- ordered Hf₀.₂₅Ti₀.₇₅N in Cmmm, Pb_Ti center (site 2 of 2), 8.33% Pb: r2SCAN lattice constant a 6.153 Å, unit-cell parameter b 8.761 Å, length of lattice vector c 3.134 Å, avg. dopant–NN distance (6 neighbors) 2.339 Å, relative variation of the volume per atom 4.878 %
- zirconium nitride bromide, nanosheet: PBEsol lattice constant a 3.624 Å, thickness between the outermost atoms 6.512 Å
- Al₃Ni₂ in R-3m: PBEsol lattice constant a 2.744 Å, length of lattice vector c 30.71 Å
- ordered AlP₀.₇₅As₀.₂₅ in R3m: PBE lattice constant a 3.932 Å, length of lattice vector c 38.54 Å, ρ 2.663 g/cm3, ⟨dNN⟩ 2.393 Å, minimum nearest-neighbour distance 2.384 Å
- rock-salt lead(II) telluride in Fm-3m: PBEsol lattice constant a 6.428 Å, ρ 8.373 g/cm3, ⟨dNN⟩ 3.214 Å, minimum nearest-neighbour distance 3.214 Å [experiment: a = 6.44 Å (300 K), density 8.164 g/cm³ (rock salt)]
- InTl in R-3m, Ag_Tl center, 1 in 16: PBE lattice constant a 3.443 Å, length of lattice vector c 16.96 Å, avg. dopant–NN distance (12 neighbors) 3.358 Å, relative variation of the volume per atom -1.790 %
- chromium(III) tantalate in Cmmm, Ru_Ta center, 1 in 4: PBE (remark: doubtful) lattice constant a 6.513 Å, unit-cell parameter b 6.660 Å, length of lattice vector c 2.988 Å, avg. dopant–NN distance (6 neighbors) 2.036 Å, relative variation of the volume per atom -2.612 %
- Au4N3F3 in C2: PBE lattice constant a 11.19 Å, unit-cell parameter b 4.263 Å, length of lattice vector c 8.101 Å, ρ 9.514 g/cm3, ⟨dNN⟩ 2.042 Å, conventional unit cell angle β 126.8 deg
- MnSb₂Si in P3m1: PBEsol lattice constant a 4.028 Å, length of lattice vector c 7.531 Å, ρ 5.123 g/cm3, ⟨dNN⟩ 2.593 Å, minimum nearest-neighbour distance 2.587 Å
- PtTe in R-3m, Sb substituting for Te, 12.5% Sb: PBE+D3(BJ) lattice constant a 3.962 Å, length of lattice vector c 19.65 Å, avg. dopant–NN distance (3 neighbors) 2.609 Å, relative variation of the volume per atom -0.202 %
- HfO₆RuSr₂ in I4/m, Cl_O center (6-fold site), 16.7% Cl: PBE lattice constant a 5.696 Å, length of lattice vector c 9.588 Å, avg. dopant–NN distance (2 neighbors) 2.668 Å, relative variation of the volume per atom 18.34 %
- B1 cadmium(II) sulfide: r2SCAN lattice constant a 5.460 Å, ρ 5.896 g/cm3, ⟨dNN⟩ 2.730 Å, mean nearest-neighbour (NN) distance of sulfur for a coordination number of 6 2.730 Å [experiment: a = 5.464 Å (powder); CdS (phase not stated): density 4.82 g/cm³ (single crystal, hexagonal, class 6mm)]
- Ge5SiC2 in R3m: PBEsol lattice constant a 3.585 Å, length of lattice vector c 36.08 Å
- Y2ScInN4 in R3m, O substituting for N (next to 3 Sc and 3 Y), 6.25% O: PBEsol lattice constant a 3.343 Å, length of lattice vector c 32.29 Å, avg. dopant–NN distance (6 neighbors) 2.387 Å, relative variation of the volume per atom -0.367 %
- TaWSe2Te2 in P-6m2, Nb substituting for W, 1 in 4: rev-vdW-DF2 lattice constant a 3.494 Å, length of lattice vector c 13.56 Å, avg. dopant–NN distance (6 neighbors) 2.795 Å, relative variation of the volume per atom 1.006 %
- C₅Ti₈ in R-3m, B_C center (site 2 of 3), 1 in 10: r2SCAN lattice constant a 6.156 Å, length of lattice vector c 14.87 Å, avg. dopant–NN distance (6 neighbors) 2.214 Å, relative variation of the volume per atom 1.294 %
- ordered RbCaCl₂.₅Br₀.₅ in Cmmm: PBEsol lattice constant a 10.64 Å, unit-cell parameter b 11.01 Å, length of lattice vector c 5.315 Å, ρ 2.712 g/cm3, ⟨dNN⟩ 2.860 Å, mean nearest-neighbour (NN) distance of calcium for a coordination number of 6 2.691 Å
- ordered In₀.₅Al₀.₅Sb in R3m, Ge_Sb center (next to 3 Al and 1 In), 1 in 14: PBE lattice constant a 4.504 Å, length of lattice vector c 22.25 Å, avg. dopant–NN distance (4 neighbors) 2.566 Å, relative variation of the volume per atom -1.744 %
- InN₃Sc₂ in P-3m1: PBE lattice constant a 3.250 Å, length of lattice vector c 7.857 Å, ρ 5.702 g/cm3, ⟨dNN⟩ 2.270 Å, minimum nearest-neighbour distance 2.251 Å
- Cd4SeTe3 in P3m1, Sb substituting for Te (site 2 of 3), 8.33% Sb: PBE lattice constant a 4.592 Å, length of lattice vector c 15.18 Å, avg. dopant–NN distance (4 neighbors) 2.800 Å, relative variation of the volume per atom -0.263 %
- ordered GaTe₀.₅Se₀.₂₅S₀.₂₅, nanosheet: PBEsol lattice constant a 3.863 Å, unit-cell parameter b 6.640 Å, ⟨dNN⟩ 2.456 Å, thickness between the outermost atoms 5.168 Å, mean nearest-neighbour (NN) distance of gallium for a coordination number of 4 2.506 Å
- Ga2AlNAs2 in Pm, Mg substituting for Al (next to 4 As), 1 in 4: PBE lattice constant a 6.554 Å, unit-cell parameter b 3.719 Å, length of lattice vector c 9.310 Å, avg. dopant–NN distance (4 neighbors) 2.479 Å, relative variation of the volume per atom 0.584 %
- MnCo4Ni3 in P-4m2, Fe substituting for Co (site 3 of 3), 12.5% Fe: PBEsol lattice constant a 3.507 Å, length of lattice vector c 6.916 Å, avg. dopant–NN distance (12 neighbors) 2.453 Å, relative variation of the volume per atom 0.239 %
- CaCo2P2 in I4/mmm: PBE lattice constant a 3.862 Å, length of lattice vector c 9.594 Å, ρ 5.103 g/cm3, ⟨dNN⟩ 2.395 Å, minimum nearest-neighbour distance 2.241 Å [experiment: a = 3.858, c = 9.593 Å]
- ordered BiSbSe₀.₅Te₂.₅, Sn_Sb center (next to 1 Se and 5 Te) in a sheet, 1 in 4: PBEsol lattice constant a 4.233 Å, unit-cell parameter b 7.364 Å, thickness between the outermost atoms 7.462 Å, avg. dopant–NN distance (6 neighbors) 3.029 Å, per-atom area change ΔA/A0 -0.089 %
- SnAs in I4/mmm: PBE lattice constant a 4.103 Å, length of lattice vector c 5.816 Å, ρ 6.568 g/cm3, ⟨dNN⟩ 2.901 Å, mean nearest-neighbour (NN) distance of arsenic for a coordination number of 6 2.904 Å
- A15 SnZr₃, Ge_Sn center, 1 in 8: r2SCAN lattice constant a 5.616 Å, avg. dopant–NN distance (12 neighbors) 3.076 Å, relative variation of the volume per atom -1.015 %
- As₂Ba₂Cd in Cmc2₁: PBEsol lattice constant a 4.556 Å, unit-cell parameter b 17.18 Å, length of lattice vector c 8.033 Å, ρ 5.674 g/cm3, ⟨dNN⟩ 2.929 Å, minimum nearest-neighbour distance 2.721 Å [experiment: a = 4.592, b = 17.405, c = 8.053 Å (150 K, diffraction, on the paper's own axes)]
- hexagonal rhenium diboride in P6₃/mmc, P_B center, 1 in 16: r2SCAN lattice constant a 2.937 Å, length of lattice vector c 7.505 Å, avg. dopant–NN distance (3 neighbors) 1.982 Å, relative variation of the volume per atom 2.946 %
- ordered Hf₀.₅Ti₀.₅Si in Pmc2₁: PBEsol lattice constant a 3.691 Å, unit-cell parameter b 5.100 Å, length of lattice vector c 6.672 Å, ρ 7.473 g/cm3, ⟨dNN⟩ 2.517 Å, minimum nearest-neighbour distance 2.415 Å
- ZrPtS2Se2 in P3m1, As substituting for S (next to 3 Zr), 1 in 8: r2SCAN+D3(BJ) lattice constant a 3.679 Å, length of lattice vector c 10.96 Å, avg. dopant–NN distance (3 neighbors) 2.668 Å, relative variation of the volume per atom -2.466 %
- ordered Ba₀.₅Sr₀.₅TiO₃ in I4mm: PBE lattice constant a 5.607 Å, length of lattice vector c 8.154 Å